[DFT (LDA)] PbZrO₃ (space group P4mm), at the lattice parameters of PbTiO₃ (remark: without LO-TO splitting): maximum zone-center phonon frequency (no LO-TO splitting) = 760 cm⁻¹
[DFT (LDA)] TiW₂MoS₈ (space group P3m1), +3% strain along [112̄0], no Poisson relaxation (remark: doubtful): electronic DOS in a window of about ±0.4 eV centered on the Fermi energy = 0.143 states/eV per atom
[optB86b-vdW] TcO2 (space group Fm-3m): E_form = -1.37 eV/atom [measured: TcO2 (P21/c): formation enthalpy = -1.495 eV/atom (298 K)]
[DFT-r2SCAN] HfTiO4 (space group Pmc21), +1.5% biaxial strain in the (100) plane, other dimensions held (remark: without LO-TO splitting): maximum zone-center phonon frequency (no LO-TO splitting) = 958 cm⁻¹
[SCAN] LaPb₃ (space group Pm3̄m): electronic DOS in a window of about ±0.4 eV centered on the Fermi energy = 0.539 states/eV per atom
[PET-OMat-S (machine-learned potential)] H₂PbCr₂As₂O₁₀ (space group C2/m): lowest optical-branch frequency at the BZ center (negative for an imaginary mode) = 50.85 cm⁻¹
[DFT-PBEsol] C15 TiCo₂ (remark: doubtful): volume = 11.7 Å3/atom [measured: volume = 12.55 Å³/atom (diffraction)]
[LAK] Tl6SiGeF14 (space group Cmmm), at 1.5 GPa: hole effective mass (harmonic mean over directions) = 1.174 m₀
[DFT-PBE] hcp Ni (space group P63/mmc) (remark: doubtful): density of states at the Fermi energy = 2.275 states/eV per atom
[DFT-PBEsol] Cd₇Si (space group P4/mmm) (remark: without LO-TO splitting): maximum zone-center phonon frequency (no LO-TO splitting) = 145 cm⁻¹
[DFT-r2SCAN] Sr2ZrTiO6 (space group P4/mmm): volume = 13.2 Å3/atom
[DFT-PBE] Mn2ZrSnO6 (space group R3): a = 5.413 Å, unit-cell parameter c = 14.46 Å, volumetric mass density = 5.644 g/cm³, mean NN distance = 2.077 Å
[DFT-PBEsol] InNbS₄ (space group R3̄m): E_form = -0.57 eV/atom
[DFT (LDA)] GaYN2 (space group P3m1): E_form = -1.09 eV/atom
[HSE06@PBE] SrH₂ (space group Pnma), at the lattice parameters of BaH₂: theoretical direct gap Eg,dir = 4.798 eV
[PBE+D3(BJ)] In₂Te₅ (space group I4/m): hole effective mass (harmonic mean over directions) = 0.320 m₀